LiV3O8 (P21/m): theory against experiment

Volume: calculated: r²SCAN0 11 Å³/atom; DFT (r2SCAN) 11.22 Å³/atom; r²SCAN+D4 11.05 Å³/atom; revPBE+D3 11.18 Å³/atom; r²SCAN+rVV10 10.98 Å³/atom; DFT (PBE) 11.8 Å³/atom; SCAN 11.13 Å³/atom; PBE0 11.35 Å³/atom; DFT (LDA) 10.61 Å³/atom; optB88-vdW 11.29 Å³/atom; DFT (PBEsol) 11.23 Å³/atom; HSEsol 10.96 Å³/atom; rVV10 11.4 Å³/atom; hybrid DFT (HSE06) 11.36 Å³/atom | measured: 11.48 Å³/atom (diffraction)